First-principles data

Q: What does DFT-PBEsol give for ordered Cd0.25Hg0.75O (Pm-3m, No. 221) (remark: doubtful: the cell and its end members may not have kept one structure)?
A: The energy of mixing from CdO and HgO in the Fm-3m structure is 4.668 meV/atom.

Q: What does r2SCAN+D3(BJ) give for BeCu2GeTe4 (I-4, No. 82)?
A: The volume is 25.1 Å³/atom.

Task: estimate the DFT-HSE06 result for Na3Li2InO4 (C2, No. 5).
Answer: volume 14.2 Å³/atom

Task: estimate the DFT (LDA) result for In3Al5P6Sb2 (R3m, No. 160).
Answer: density of states within about 0.4 eV of the Fermi level 0.093 states/eV per atom

Q: What does DFT-r2SCAN give for CsBrF2 (R-3m, No. 166) (-0.75% (0001) biaxial strain)?
A: The volume is 23.4 Å³/atom.

Q: What does DFT (LDA) give for HgSe (P3221) (-1.5% uniaxial strain along [1-100])?
A: The volume is 24.0 Å³/atom.
Experimentally, unstrained HgSe (F-43m) has a volume of 27.98 Å³/atom (diffraction).

Task: estimate the DFT-PBEsol result for LaCuSeTe (R-3m, No. 166) (remark: without LO-TO splitting).
Answer: top optical phonon 187 cm-1

Q: What does GW (G0W0@PBEsol) give for 1T-titanium(IV) telluride (P-3m1, No. 164) (+0.5% [1-100] uniaxial strain)?
A: The density of states within about 0.2 eV of the Fermi level is 0.348 states/eV per atom and the mean Fermi velocity is 4.051 10⁵ m/s.

Q: What does DFT-r2SCAN give for PtZnIn (F-43m, No. 216)?
A: The volume is 19.6 Å³/atom.

Q: What does DFT-PBEsol give for Ta3MoAsP3 (Amm2, No. 38)?
A: The density of states within about 0.2 eV of the Fermi level is 0.376 states/eV per atom, the shear modulus (Hill average) is 129.9 GPa, the Young's modulus (Hill average) is 323.4 GPa, the Poisson's ratio (Hill average) is 0.245, the longitudinal speed of sound in a polycrystal is 5.971 km/s and the transverse speed of sound in a polycrystal is 3.471 km/s.

Q: What does DFT-r2SCAN give for MgLa3Y2 (P4/mmm, No. 123) (remark: doubtful: it relaxed to a cell whose proportions differ from the given one's by over 8%)?
A: The volume is 34.4 Å³/atom.

Task: estimate the DFT-PBEsol result for beta-tellurium(VI) oxide (+3% [0001] uniaxial strain, lateral dimensions fixed).
Answer: lowest optical phonon at the zone centre (negative if imaginary) 190.6 cm⁻¹

Task: estimate the DFT-r2SCAN result for ScYS3 (R3c, No. 161).
Answer: lowest optical phonon at the zone centre (negative if imaginary) 101.1 cm⁻¹, mean electronic relative permittivity 6.490, long-wavelength refractive index (mean over directions) 2.547 and birefringence (extraordinary less ordinary index) -0.005

Task: estimate the HISS result for Au2InGaTe4 (I-42m, No. 121).
Answer: calculated smallest direct gap 0.260 eV

Q: What does DFT-HSE06 give for ordered Zr0.5Ti0.5Ta5 (C2/m, No. 12)?
A: The energy of formation is 0.08 eV/atom.

Q: What does PBEsol+U give for lithium niobate-type zinc metagermanate?
A: The calculated band gap is 1.76 eV.

Task: estimate the optB88-vdW result for Mg2Hg3Zn3Se8 (P3m1) (remark: doubtful: it includes the strain energy of another functional's geometry).
Answer: energy of formation -0.60 eV/atom

Task: estimate the r2SCAN+SOC result for V6C3N2 (C2/m, No. 12).
Answer: density of states within about 0.4 eV of the Fermi level 0.585 states/eV per atom

Q: What does HSE12 give for Ag3In2 (P-3m1)?
A: The calculated band gap is 0.00 eV.

Task: estimate the SCAN+rVV10 result for Ga3BN3As (P3m1, No. 156).
Answer: energy of formation -0.50 eV/atom

Task: estimate the HSEsol result for cobalt diantimonide (CoSb2) (I4/mcm, No. 140).
Answer: volume 18.1 Å³/atom

Q: What does DFT-PBEsol give for TiMoCu2Ge4 (P4mm, No. 99)?
A: The calculated band gap is 0.00 eV.

Task: estimate the DFT-PBEsol result for GaAlNP (P3m1) (remark: without LO-TO splitting).
Answer: top optical phonon 704 cm-1

Task: estimate the DFT-r2SCAN result for Mg3ZnTe4 (P-43m) (+4.5% biaxial strain in the (111) plane).
Answer: volume 34.3 Å³/atom